Calculated properties

| formula | symmetry | case | theory | remark | E_form [eV/atom] | measured |
|---|---|---|---|---|---|---|
| ordered AlP0.25As0.5Sb0.25 | Pmm2, no. 25 | - | PBE+D3 | doubtful: it includes the strain energy of another functional's geometry | -0.40 | - |
| HfZr2CN2 | P3m1 | - | DFT (PBEsol) | - | -1.67 | - |
| TaO4 | P4/mcc, no. 124 | - | DFT (r2SCAN) | - | -1.22 | - |
| CoPtFe | I4mm | - | DFT (PBE) | - | -0.08 | - |
| iron selenide | P4/nmm, no. 129 | - | MACE-MPA-0 (machine-learned potential) | doubtful: it includes the strain energy of another functional's geometry | -0.26 | formation enthalpy -75.3 kJ/mol (298 K) |
| Co2Si | P63/mmc | - | DFT (PBEsol) | doubtful: it includes the strain energy of another functional's geometry | -0.44 | Co2Si (Pnma): formation enthalpy -123 kJ/mol (powder, 298 K, Knudsen effusion mass spectrometry) |
| InSbTe3 | - | sheet | BLYP | doubtful: it includes the strain energy of another functional's geometry | -0.16 | - |
| wurtzite ZnS | P63mc | started as wurtzite | LAK | doubtful: it includes the strain energy of another functional's geometry | -1.10 | ZnS (F-43m): formation enthalpy -205.98 kJ/mol, or -1.0674 eV/atom (298 K, more stable of two crystalline forms) |
| gallium antimonide | P4/nmm, no. 129 | - | DFT (r2SCAN) | doubtful: it includes the strain energy of another functional's geometry | 0.27 | GaSb (F-43m): formation enthalpy -41.9 kJ/mol |
| ordered AlP0.5As0.25Sb0.25 | Amm2, no. 38 | - | PET-OMat-S (machine-learned potential) | - | -0.42 | - |
| ordered HgSe0.75Te0.25 | P3m1, no. 156 | - | WC | doubtful: it includes the strain energy of another functional's geometry | -0.21 | - |
| HfZrN2 | P-6m2 | - | PET-OMat-S (machine-learned potential) | - | -1.77 | - |
| Sr4Bi2O | I4/mmm | - | SevenNet-l3i5+D3(BJ) (machine-learned potential) | - | -1.54 | - |
| VTi3Si3Ge | Pm, no. 6 | - | PET-OMat-S (machine-learned potential) | - | -0.61 | - |
| YCu2InO4 | C2/m | - | MS2 | doubtful: it includes the strain energy of another functional's geometry | -1.74 | - |
| La2SSe2 | - | two-dimensional structure | PET-OMat-S (machine-learned potential) | - | -1.94 | - |
| SiS2 | P21/c | - | r2SCAN+D3(BJ) | doubtful: it includes the strain energy of another functional's geometry | -0.82 | SiS2 (Ibam): formation enthalpy -250 kJ/mol, or -0.88 eV/atom (298 K, thermochemical tables) |
| Ti5C2N3 | I4/mmm | - | MACE-MPA-0 (machine-learned potential) | - | -1.44 | - |
| Ta2EuLi2O7 | I4/mmm, no. 139 | - | PBE+U | - | -3.21 | - |
| Fe3VP4O16 | Pm, no. 6 | - | PBE+U | - | -2.42 | - |
| Al3Ga2BN6 | P3m1, no. 156 | - | RPBE | doubtful: it includes the strain energy of another functional's geometry | -0.86 | - |
| SrGe2O5 | P-1, no. 2 | - | DFT (r2SCAN) | - | -2.29 | - |
| Fe3Co4Ni | Amm2 | - | SevenNet-l3i5 (machine-learned potential) | - | -0.07 | - |
| VBiNa2O6 | R3, no. 146 | - | DFT (PBE) | - | -1.58 | - |